When Cd5In2S8 (I-4m2) is calculated with GGA-PBEsol, the volume is 25.0 Å³ per atom.
We ran vdW-DF3-opt1 on A15 Nb3Ir and found that its volume is 16.8 Å³ per atom. Experimentally, it has a volume of 16.89 Å³/atom (diffraction).
When In4O5Te (C2/m) is calculated with MACE-MPA-0 (machine-learned potential), the volume is 18.2 Å³ per atom.
We ran GGA-PBEsol on ordered Mg0.25Zn0.75Te (R3m) and found that its volume is 29.2 Å³ per atom.
When TiTaNi2Al4 (Pmm2) is calculated with optPBE-vdW, the volume is 14.7 Å³ per atom.
When TaGe (Fdd2) is calculated with MACE-MPA-0 (machine-learned potential), the volume is 17.5 Å³ per atom.
When InAl4SbAs4 (R3m) (+1% biaxial strain in the (11-20) plane) is calculated with LDA, the volume is 24.9 Å³ per atom.
We ran r²SCAN on Ga4Al3N3Sb4 (R3m) and found that its volume is 20.4 Å³ per atom.